DFT results

[LDA] CoInNi (No. 156): magnetization M = 0.32 μ_B/atom
[RPBE] AgMn3Ni2P3 (No. 38), (001)-plane biaxial strain: +1.6%, cell clamped out of plane: magnetization M = 0.81 μ_B/atom
[PBEsol+U] CrNbO4 (Cmmm), spins ferromagnetic: magnetization M = 0.50 μ_B/atom
[PBE] Sn2V (No. 181): magnetization M = 0.21 μ_B/atom
[PBE] FeNiO4Zn (No. 74), (100)-plane biaxial strain: +1%: magnetization M = 0.00 μ_B/atom
[HSEsol] antiferrodistortive europium titanium oxide: magnetization M = 1.40 μ_B/atom [experimental value: saturation moment per atom 1.346 μB (perovskite, slightly tetragonal at low temperature, powder, SQUID magnetometry)]
[HSE03] BaFe2O6Zr (No. 123): magnetization M = 1.00 μ_B/atom
[r2SCAN+rVV10] N2Se2VW (No. 123), (001)-plane biaxial strain: -3%: magnetization M = 0.28 μ_B/atom
[PBEsol] O6RuSnSr2 (No. 12): magnetization M = 0.20 μ_B/atom
[PBE] Al2CoCu (No. 123): magnetization M = 0.12 μ_B/atom
[PBEsol] FePdB2 (Amm2): magnetization M = 0.36 μ_B/atom
[PBE+U] Cu3F12Rb4V (No. 139): magnetization M = 0.06 μ_B/atom